formula  space group  case  method  remark  result  lab value
Hf2Zr2S7Se  P3m1, No. 156  -  HSE06+D3  -  calculated smallest direct gap 1.853 eV; hole mass (harmonic mean over directions) 0.326 m_e  -
Ba2BiVN4  P4mm  at 8 GPa  DFT (r2SCAN)  -  volume 16.7 Å³ per atom  -
Li2ZnTi3O8  P213, No. 198  +1.6% equibiaxial strain in (001), other strain components zero  DFT (PBEsol)  -  energy relative to the unstrained cell 4.422 meV/atom; mean in-plane stress, positive in tension 4.145 GPa  -
SrMg2As2O8  R-3, No. 148  -  DFT (r2SCAN)  -  formation energy -2.35 eV per atom  -
Ga2Al4P3As3  P3m1, No. 156  -  DFT (LDA)  -  electron effective mass 0.29 electron masses  -
Xe  P63/mmc, No. 194  under 8 GPa  LMBJ  -  calculated smallest direct gap 7.795 eV  Xe (solid, Fm-3m) at ambient pressure: band gap = 9.28 eV (exciton absorption spectrum)
M'-LuTaO4  P2/c, No. 13  (010)-plane biaxial strain: -1.5%  SCAN  -  hole mass (harmonic mean over directions) 2.159 m_e  -
LiZn2SbSe4  I-42m  -  MACE-MPA-0 (machine-learned potential)  -  lowest optical phonon at the zone centre (negative if imaginary) 48.62 cm⁻¹  -
PtNi2CuCo4  P4mm, No. 99  -  DFT (r2SCAN)  -  bulk modulus 208 GPa  -
Mg3RuPd2Sn3  P-62m, No. 189  -  vdW-DF-cx  doubtful  density of states within about 0.2 eV of the Fermi level 0.482 states/eV per atom  -
Ta3V3N10  Amm2  +1% biaxial strain in the (001) plane  TM  -  hole mass (harmonic mean over directions) 0.476 m_e  -
Hf2ZrO  Cc, No. 9  (001)-plane biaxial strain: +1%  MACE-MPA-0 (machine-learned potential)  -  energy relative to the unstrained cell 2.951 meV/atom; mean in-plane stress, positive in tension 2.675 GPa  -
SnSiGeO6  P1, No. 1  -  DFT (r2SCAN)  -  calculated band gap 3.67 eV  -
1T-HfTe2  -  -0.8% [11-20] uniaxial strain  r2SCAN+D3(BJ)  -  volume 30.5 Å³ per atom  -
B8 AlAs  -  -  DFT (r2SCAN)  -  volume 18.1 Å³ per atom  AlAs (F-43m): volume = 22.67 Å³/atom (diffraction)
Ag2TiGaO4  C2/m, No. 12  -  vdW-DF2  -  density of states within about 0.4 eV of the Fermi level 0.345 states/eV per atom  -
Mg4ZnCdSe6  C2, No. 5  -  hybrid DFT (HSE06)  -  calculated band gap 1.42 eV  -
FeC4O4  Ibam, No. 72  -  hybrid DFT (HSE06)  -  calculated smallest direct gap 3.103 eV  -
SrBa4O5  C2/m, No. 12  -  hybrid DFT (HSE06)  -  calculated smallest direct gap 3.513 eV  -
CsErSe2  R-3m, No. 166  -  DFT (PBEsol)  -  magnetic moment 0.74 μB per atom  -
CrHfCN  P21/c, No. 14  -  MACE-MPA-0 (machine-learned potential)  -  formation energy -0.78 eV per atom  -
MgMnSe2  P4/mmm, No. 123  under 10 GPa  DFT (LDA)  not the ground state  volume 16.3 Å³ per atom  -
Y4SeTe5  C2/m, No. 12  -  DFT (PBEsol)  without LO-TO splitting  highest zone-center phonon 200 cm⁻¹  -
CrB-type ScSi  Cmcm  at 2 GPa  vdW-DF  -  density of states within about 0.2 eV of the Fermi level 0.537 states/eV per atom; mean Fermi velocity 4.128 10⁵ m/s  -
TaSnS2Se2  P-3m1  -  rVV10  -  lowest optical phonon at the zone centre (negative if imaginary) 27.48 cm⁻¹  -
ZrPd  P4/nmm  -  hybrid DFT (HSE06)  -  elastic Debye temperature 309.5 K  -
CaSr2RhO5  Immm, No. 71  -  OFR2  -  density of states within about 0.2 eV of the Fermi level 0.302 states/eV per atom  -
Ag8Ni  I4/mmm, No. 139  -  DFT (r2SCAN)  -  volume 16.5 Å³ per atom  -
NiRu3Co2  Amm2  +4.5% biaxial strain in the (100) plane  DFT (r2SCAN)  -  longest distance from Ru to its first shell of neighbours 2.836 Å; strain normal to the (100) plane -3.245 %  -
MnSnGe  I4mm, No. 107  -  WC  -  magnetic moment 0.74 μB per atom  -
LaIn2  P6/mmm, No. 191  -  LDA (VWN)  -  density of states within about 0.2 eV of the Fermi level 0.663 states/eV per atom; mean Fermi velocity 4.508 10⁵ m/s  -
Ba2RuFeO6  Fm-3m, No. 225  +1.5% [111] uniaxial strain  DFT (r2SCAN)  -  largest spin moment on one atom 4.036 μB; energy relative to the unstrained cell 2.090 meV/atom; uniaxial stress, positive in tension 3.713 GPa  -